Calculated properties

At the GGA-PBE level, rhombohedral ordered Sn<sub>0.25</sub>Ge<sub>0.625</sub>Si<sub>0.125</sub> (R3m) shows an electronic density of states near the Fermi level (within about 0.4 eV) of 0.092 states/eV per atom.

According to LDA, a sheet of 2H-WTe2 (P63/mmc) (1 layer) has an effective mass of electrons of 0.33 m_e.

According to PBE0@PBE, a freestanding sheet of monoclinic SnGeS<sub>2</sub>Se<sub>2</sub> (Pm) (layer count 1) (remark: doubtful) has a VBM depth below vacuum of 6.6 eV.

According to GGA-PBE, the neutral oxygen vacancy (V<sub>O</sub>) (site 1 of 6) in monoclinic ordered Ga<sub>0.5</sub>Al<sub>1.5</sub>O<sub>3</sub> (Cm) (30-atom host supercell, chemical potentials taken from the elemental phases) has an E<sub>f</sub> of 6.4 eV.

At the r2SCAN+rVV10 level, the (0001) face of α-quartz silica (5.5 Å thick) shows an electron affinity (EA) of 4.8 eV. Experimentally, SiO2 (amorphous) has an electron affinity of 0.9 eV (300 K, approximate).

According to GGA-PBE, the neutral silicon vacancy (V<sub>Si</sub>) in cubic ordered Sn<sub>0.125</sub>Si<sub>0.375</sub>Ge<sub>0.5</sub> (P-43m) (32-atom supercell) has a calculated electronic gap between occupied and empty levels of 0.000 eV.

At the r²SCAN level, Mg8O7N (P4/mmm) (far pair) shows a total spin moment per cell of 2 μ_B, a maximum atom-resolved spin moment of 0.514 μ_B and a defect–defect interaction energy (negative if attractive) of -0.406 eV.

According to HSE06@PBE, the (11-20) surface of Cs2O (R-3m) (6.4 Å film) has a calculated E<sub>gap</sub> of 1.9 eV. When Cs2O (R-3m) is measured, the band gap is 2.1 eV (n-type, approximate).

At the PET-OMat-S (machine-learned potential) level, orthorhombic GaIn<sub>2</sub>N<sub>3</sub> (Cmc2<sub>1</sub>) shows an atomic volume of 15 Å^3/atom.

At the GGA-PBE level, a freestanding sheet of rhombohedral NbBiC<sub>2</sub> (R3m) (layer count 3) (remark: doubtful) shows a work function Φ of 5.8 eV.

At the GGA-PBE level, the (100) face of orthorhombic TaTi (Cmmm) (4.9 Å thick) shows a work function Φ of 3.6 eV.

At the GGA-PBE level, the (001) face of monoclinic WHfO<sub>4</sub> (P2<sub>1</sub>) (10.3 Å thick) shows a work function Φ of 2.8 eV.

According to GGA-PBEsol, a freestanding sheet of SnGe<sub>3</sub>S<sub>5</sub>Se<sub>3</sub> (remark: doubtful) has a VBM depth below vacuum of 5.7 eV.

At the PBE+D3(BJ) level, neutral hydrogen at an interstitial site (H<sub>i</sub>) in trigonal ordered PbCl<sub>0.5</sub>I<sub>1.5</sub> (P3m1) (36-atom supercell) shows a total spin moment per cell of 1 μ_B and a maximum atom-resolved spin moment of 0.147 μ_B.

At the SevenNet-l3i5+D3(BJ) (machine-learned potential) level, tetragonal strontium zirconate shows an atomic volume of 14 Å^3/atom. In the lab, SrZrO3 (Pnma) shows a volume of 13.79 Å³/atom (diffraction).

According to HSE, the (110) face of chalcopyrite copper indium diselenide (I-42d) (4.1 Å thick) has an electron affinity (EA) of 3.7 eV. Experimentally, CuInSe2 (I-42d) has an electron affinity of 4.58 eV.